Calculated properties

Crystal & Symmetry & experiment & Method & Remark & Result \\
\hline
σ-Ni2P2O7 & P21/c & - & r²SCAN+U & - & largest atomic magnetic moment 1.74 μB; saturation magnetization 0.00 T; energetic preference for ferromagnetism over the lowest-lying alternative ordering -3 meV per magnetic atom \\
ThCr2Si2-type LaCo2Si2 & - & - & DFT-r2SCAN & - & largest atomic magnetic moment 0.77 μB; saturation magnetization 0.00 T; magnitude of the spin polarisation of the Fermi-level density of states 0.00 %; energetic preference for ferromagnetism over the lowest-lying alternative ordering -12 meV per magnetic atom \\
LiFeP & P4/nmm & - & DFT-r2SCAN & the magnetic order is undecided & largest atomic magnetic moment 0.47 μB; saturation magnetization 0.00 T; magnitude of the spin polarisation of the Fermi-level density of states 0.00 %; energetic preference for ferromagnetism over the lowest-lying alternative ordering -2 meV per magnetic atom \\
triiron silicide & I-42m & Fe3Si (Fm-3m): ordered moment 1.2 μB (for Fe), saturation magnetisation 1.24 T & DFT-r2SCAN & - & largest atomic magnetic moment 2.73 μB; saturation magnetization 1.77 T; magnitude of the spin polarisation of the Fermi-level density of states 56 %; energetic preference for ferromagnetism over the lowest-lying alternative ordering 110 meV per magnetic atom \\
Ga1 Mn1 Sn1 & I4/mmm & - & DFT-r2SCAN & the magnetic order is undecided & largest atomic magnetic moment 3.63 μB; saturation magnetization 0.00 T; magnitude of the spin polarisation of the Fermi-level density of states 0.00 %; energetic preference for ferromagnetism over the lowest-lying alternative ordering -4 meV per magnetic atom \\
Na1 O7 V3 & Pmmn & - & r²SCAN+U & - & largest atomic magnetic moment 0.66 μB; saturation magnetization 0.00 T; energetic preference for ferromagnetism over the lowest-lying alternative ordering -8 meV per magnetic atom \\
BaSrGdBiO6 & P-1 & - & DFT-r2SCAN & the magnetic order is undecided & largest atomic magnetic moment 6.83 μB; saturation magnetization 0.00 T; energetic preference for ferromagnetism over the lowest-lying alternative ordering 0.0 meV per magnetic atom \\
F6 Pd1 Y1 & P-1 & - & r²SCAN+rVV10 & - & largest atomic magnetic moment 0.62 μB; saturation magnetization 0.00 T; energetic preference for ferromagnetism over the lowest-lying alternative ordering -2 meV per magnetic atom \\
Ho1 Mn2 Si2 & I4/mmm & saturation moment per atom 1.33 μB (ThCr2Si2 type, powder, 4.2 K, at 20 kOe, Faraday method) & DFT-r2SCAN & 4f moments left out & largest atomic magnetic moment 2.35 μB; saturation magnetization 0.00 T; magnitude of the spin polarisation of the Fermi-level density of states 0.00 %; energetic preference for ferromagnetism over the lowest-lying alternative ordering -30 meV per magnetic atom \\
Ca2 H6 Ni1 O6 & P2_1/c & - & r²SCAN+U & - & largest atomic magnetic moment 1.69 μB; saturation magnetization 0.00 T; energetic preference for ferromagnetism over the lowest-lying alternative ordering -1 meV per magnetic atom \\
B2 Fe5 Si1 & I4/mcm & net moment 1.13 μB/atom (at 5 K, from the magnetisation in 5 T, on a polycrystal) & DFT-r2SCAN & - & largest atomic magnetic moment 2.57 μB; saturation magnetization 1.66 T; magnitude of the spin polarisation of the Fermi-level density of states 38 %; energetic preference for ferromagnetism over the lowest-lying alternative ordering 32 meV per magnetic atom \\
Mn3Rh13 & Im-3m & - & DFT-r2SCAN & - & largest atomic magnetic moment 3.79 μB; saturation magnetization 0.00 T; magnitude of the spin polarisation of the Fermi-level density of states 0.00 %; energetic preference for ferromagnetism over the lowest-lying alternative ordering -80 meV per magnetic atom \\